{"formula": "CdSnAs2", "sg": "R-3m", "case": "point defect Zn_Cd, 1/7 substitution", "xc": "RPBE", "remark": "doubtful: it includes the strain energy of another functional's geometry", "energy of substitution [eV]": 0.12}
{"formula": "Ag2Sb2Te3Se", "sg": "I4/mmm", "xc": "r2SCAN", "enthalpy of formation [eV per atom]": -0.06}
{"formula": "CsAsF6", "sg": "R-3", "case": "(11-20) surface, t_film = 11.1 Å", "xc": "PBEsol", "valence band maximum below the vacuum level [eV]": 9.11}
{"formula": "Zr4PtPd3Si4", "sg": "Pm", "case": "vanadium replacing zirconium (site 2 of 4), 1/8 substitution", "xc": "PBE", "cell parameter a [Å]": 6.601, "unit cell dimension b [Å]": 3.902, "c [Å]": 7.593, "avg. dopant–NN distance (15 neighbors) [Å]": 3.023, "change in cell volume per atom [%]": -1.711}
{"formula": "Ge2BiSbTe5", "sg": "Cm", "xc": "HSE06@PBE", "remark": "doubtful: the k-points may have missed a band edge, or a crossing of bands", "theoretical VBM–CBM gap [eV]": 0.24}
{"formula": "AgCuAl", "sg": "C2/m", "xc": "EAM (force field)", "remark": "doubtful: it relaxed to a cell whose proportions differ from the given one's by over 8%", "Hill shear modulus [GPa]": 38.41, "isotropic Young's modulus in the Voigt–Reuss–Hill (VRH) scheme [GPa]": 104.3}
{"formula": "TiSiGe", "sg": "F222", "case": "(1 1 0) surface, t_film = 6.4 Å", "xc": "PBE", "surface formation energy [J m-2]": 1.51}
{"formula": "Zr2InC MAX phase", "sg": "P63/mmc", "xc": "r2SCAN", "DOS near E_F (about ±0.4 eV) [states/eV per atom]": 0.291}
{"formula": "LiMnAs", "sg": "P4/nmm", "case": "(1 0 0) surface, t_film = 7.6 Å", "xc": "PBEsol", "remark": "not the ground state", "net spin moment [μ_B/atom]": 0.76}
{"formula": "TiSi", "sg": "Cmmm", "case": "(0 1 0) surface, t_film = 4.1 Å", "xc": "r2SCAN", "surface formation energy [J m-2]": 1.06}
{"formula": "Ga5PAs4", "sg": "R3m", "case": "(11-20) surface, 4.0 Å film", "xc": "optB88-vdW", "E_vac − E_CBM [eV]": 3.82}
{"formula": "MgGeN2", "sg": "P3m1", "case": "(11-20) surface, t_film = 8.1 Å", "xc": "PBE", "theoretical VBM–CBM gap [eV]": 0.76, "expt.": "MgGeN2 (Pna21): band gap 4.28 eV (film, optical transmittance)"}
{"formula": "Mg2ZnO3", "sg": "P-3m1", "case": "point defect Mg_Zn⁰, simulation box of 48 atoms", "xc": "r2SCAN", "mean outward displacement of first-shell atoms from the defect site [Å]": -0.022, "displacement d_max of the most displaced host atom [Å]": 0.022}
{"formula": "NbSeTe", "sg": "P6_3mc", "case": "isolated sheet, 1 layer thick", "xc": "rev-vdW-DF2", "cleaving energy [J m-2]": 0.41}
{"formula": "ZnP2", "case": "(001)-cut slab, roughly 14 angstroms thick", "xc": "PBE+D3(BJ)", "E_vac − E_CBM [eV]": 3.52}
{"formula": "YLuCl6", "sg": "C2", "case": "sheet, 3 layers", "xc": "vdW-DF-cx", "valence band maximum below the vacuum level [eV]": 7.99}
{"formula": "Si6GeCSn4", "sg": "C2", "xc": "PBEsol", "DOS near E_F (about ±0.4 eV) [states/eV per atom]": 0.112, "mixing energy relative to Si3GeSn2 and Si3CSn2 in the Imm2 structure [meV per atom]": -27.27}
{"formula": "Pb3S2Se", "sg": "P-3m1", "case": "(10-10) surface, t_film = 7.3 Å", "xc": "RPBE", "E_vac − E_CBM [eV]": 3.98}
{"formula": "LuAlO3", "sg": "R3c", "xc": "SevenNet-l3i5 (machine-learned potential)", "atomic volume [Å^3/atom]": 10.3}
{"formula": "ZrCuSiP", "sg": "P4/nmm", "case": "(100) surface, 7.1 Å film", "xc": "WC", "work function [eV]": 4.55}
{"formula": "Sb2Se2Te", "sg": "R3m", "case": "isolated sheet, 1 layer thick", "xc": "r2SCAN+D3(BJ)", "remark": "doubtful", "E_vac − E_CBM [eV]": 4.68}
{"formula": "ZrTiNbN3", "sg": "Imm2", "case": "(0 1 0) surface, t_film = 8.8 Å", "xc": "PBEsol", "work function [eV]": 2.71}
{"formula": "ordered TiGe0.5Si1.5", "sg": "C2", "case": "(1 0 0) surface, t_film = 6.3 Å", "xc": "PBEsol", "work function [eV]": 4.29}
{"formula": "TiSn2Se6", "sg": "P-3m1", "xc": "PBE+D3(BJ)", "cell parameter a [Å]": 3.735, "c [Å]": 17.90}
{"formula": "Si3GeC2", "sg": "Cc", "case": "(010) surface, 15.2 Å film", "xc": "HSE06", "E_vac − E_CBM [eV]": 4.86}
{"formula": "Au3Cd2", "sg": "C2/m", "xc": "SevenNet-0 (machine-learned potential)", "enthalpy of formation [eV per atom]": -0.17}
{"formula": "cubic SrTiO3", "sg": "Pm-3m", "case": "In substituting for Ti, 25% In", "xc": "mBJ", "maximum spin magnetic moment on a single atom [Bohr magnetons]": 0.132}
{"formula": "MnPd2Li", "sg": "Fm-3m", "case": "(1 1 0) surface, t_film = 8.5 Å", "xc": "PW91", "net spin moment [μ_B/atom]": 1.15}
{"formula": "LaAgO2", "sg": "P63/mmc", "xc": "PBE", "cell parameter a [Å]": 3.841, "c [Å]": 12.36}
{"formula": "ferroelectric NaNO2", "case": "(1 1 0) surface, t_film = 14.8 Å", "xc": "PET-MAD-S 1.6 (machine-learned potential)", "surface formation energy [J m-2]": 0.17}
{"formula": "LiNiO2", "sg": "I4_1/amd", "xc": "PBEsol", "remark": "doubtful: it includes the strain energy of another functional's geometry", "enthalpy of formation [eV per atom]": -1.37, "expt.": "LiNiO2 (R-3m): formation enthalpy -593.2 kJ/mol (powder, 298 K, high-temperature oxide melt drop solution calorimetry)"}
{"formula": "InBiPCl", "sg": "R3m", "case": "isolated sheet, 3L", "xc": "PBE+D3(BJ)", "remark": "doubtful", "work function [eV]": 5.49}